Formula & Symmetry & System & Theory & V/N [Å³/atom] & experimental value \\
\hline
Ga3Al2N3P2 & R3m & - & PET-OMAD-S (machine-learned potential) & 14 & - \\
ZnSnP$_{2}$ (zinc tin diphosphide) & R3m & - & DFT (PBEsol) & 22 & - \\
ZrZn & P4/mmm & - & DFT (PBEsol) & 18 & ZrZn (Pm-3m): volume = 18.56 Å³/atom (diffraction) \\
SnHgCuAgS$_{4}$ & I$\bar{4}$ & - & HSE06 hybrid DFT & 23 & - \\
Hg$_{2}$Cd$_{3}$MgS$_{6}$ & P3m1 & +1.6% [11$\bar{2}$0] uniaxial strain & BEEF-vdW & 27 & - \\
SnSe2O6 & P21/c & - & PBEsol+D3(BJ) & 14 & - \\
ordered Sn$_{0.25}$Si$_{0.75}$ & P$\bar{4}$m2 & under 0.5 GPa & HSE06 hybrid DFT & 23 & - \\
Sn$_{2}$TiSe$_{6}$ & C2/m & - & rVV10 & 26 & - \\
SnGaCuSe$_{4}$ & I$\bar{4}$ & - & DFT (PBEsol) & 24 & - \\
CaMgS$_{2}$ & R$\bar{3}$m & - & vdW-DF-cx & 20 & - \\
SnMgPb$_{2}$Se$_{4}$ & P2/m & +2.25% [010] uniaxial strain & r2SCAN+rVV10+SOC & 26 & - \\
ordered Ga$_{0.5}$Al$_{0.5}$BSb$_{2}$ & Amm2 & - & vdW-DF2 & 26 & - \\
GaCuTiSc & P4mm & - & DFT (PBEsol) & 16 & - \\
Ni$_{2}$RuFeY$_{4}$ & I4/mmm & - & DFT (PBEsol) & 18 & - \\
CuRhIr$_{2}$ & P4mm & - & TPSS & 14 & - \\
B-type scandium sesquioxide & C2/m & - & PET-MAD-S 1.6 (machine-learned potential) & 11 & Sc2O3 (Ia-3): volume = 11.89 Å³/atom (296 K, diffraction) \\
ordered CaSn$_{0.5}$Ge$_{0.5}$Te$_{2}$ & P2/m & - & r2SCAN meta-GGA & 31 & - \\
Ga$_{3}$InN$_{3}$As & P3m1 & - & optB88-vdW & 16 & - \\
ordered PbSi$_{0.5}$Ge$_{1.5}$ & Cm & under 2 GPa & r2SCAN+SOC & 27 & - \\
Ca$_{2}$RhAgGa & Imm2 & - & MACE-MPA-0 (machine-learned potential) & 23 & - \\
WSi$_{2}$C$_{3}$ & Imm2 & - & vdW-DF2 & 12 & - \\
In6P3NSb2 & P3m1 & - & r2SCAN meta-GGA & 27 & - \\
gurimite (barium orthovanadate) & - & -0.5% biaxial strain parallel to (0001) & PET-OMat-S (machine-learned potential) & 17 & unstrained Ba3V2O8 (R-3m): volume = 15.79 Å³/atom (diffraction) \\
CuPdPtHf & I$\bar{4}$m2 & +0.8% biaxial strain parallel to (001) & MACE-MPA-0 (machine-learned potential) & 16 & - \\
Pt$_{2}$TiSr & Cmmm & - & PET-OMat-S (machine-learned potential) & 20 & - \\
MgZnHfTiN4 & P2/m & - & DFT (PBEsol) & 10 & - \\
ordered Mg$_{0.25}$Cd$_{0.75}$PtIn & P$\bar{4}$3m & - & PET-OMAD-S (machine-learned potential) & 21 & - \\
ordered Mg$_{2}$NBr$_{0.5}$I$_{0.5}$ & R$\bar{3}$m & - & HSE06 hybrid DFT & 16 & - \\
AgKH2 & R3m & - & DFT-LDA & 13 & - \\
Sn$_{3}$SeS$_{5}$ & P3m1 & - & rVV10 & 24 & - \\
CsKZnSiTe4 & I222 & - & PET-OMat-S+D3(BJ) (machine-learned potential) & 33 & - \\
Pb$_{5}$SrSi$_{2}$Cl$_{4}$ & C2/m & - & HISS & 31 & - \\